First-principles data

According to r²SCAN, YPtSn in F-43m has a cell volume per atom of 24 Å3/atom.
According to PBEsol+U+SOC, YUO4 in P4/mmm ((001) plane strained biaxially by +0.8%) (remark: doubtful) has an electronic DOS in a window of about ±0.2 eV centered on the Fermi energy of 0.191 states/eV per atom.
According to LDA (VWN), wurtzite InSb (at 1 gigapascals) (remark: doubtful: it includes the strain energy of another functional's geometry) has a H − H_B1 of -27.37 meV per atom.
According to PET-OMAD-S+D3(BJ) (machine-learned potential), monoclinic CBr4 in C2/c (at 2 GPa) has a cell volume per atom of 24 Å3/atom. Experimentally, CBr4 (C2/c) at ambient pressure has a volume of 31.88 Å³/atom (diffraction).
At the HSE06 level, KLiMnO2 in C2/m (spin-polarized, FM) (remark: doubtful) shows a harmonic mean of the directional hole effective masses of 1.381 m_e.
At the rSCAN level, TaSe2 in R-3m (+2.4% [1-100] uniaxial strain) shows an electronic DOS in a window of about ±0.2 eV centered on the Fermi energy of 0.562 states/eV per atom and a ⟨v_F⟩ of 4.879 10⁵ m/s.
At the r²SCAN level, Sr6AsP2At3 in C2/m (+2% [100] uniaxial strain) (remark: doubtful) shows a harmonic mean of the directional hole effective masses of 0.809 m_e.
At the PBEsol level, Co2Cu4AgNi in Pmm2 shows an electronic DOS in a window of about ±0.2 eV centered on the Fermi energy of 0.925 states/eV per atom, a near-E_F spin polarization of -62.74 % and a maximum site-projected spin moment of 1.595 μB.
According to PBEsol, Ga4Al3As7 in C2 (C2 configuration, 48% heteroatomic pairs) has a ΔH_f of -0.4 eV atom⁻¹.
At the HSE06 level, AgCoRhF6 in P312 shows a computed bandgap of 3.5 eV.
According to r²SCAN, CaCrF6 in R-3m has a calculated density of 3.701 g/cm^3, an average nearest-neighbor distance of 1.915 Å, a length of lattice vector a of 6.909 Å, a lattice constant c of 6.709 Å and a mean bond length between the Ca site and its 12 nearest neighbours of 2.607 Å.
According to PBEsol, MnO in P6_3mc has an electronic DOS in a window of about ±0.2 eV centered on the Fermi energy of 0.262 states/eV per atom, a near-E_F spin polarization of -24.11 % and a maximum site-projected spin moment of 4.406 μB. When MnO (Fm-3m) is measured, the ordered moment is 4.79 μB (for Mn).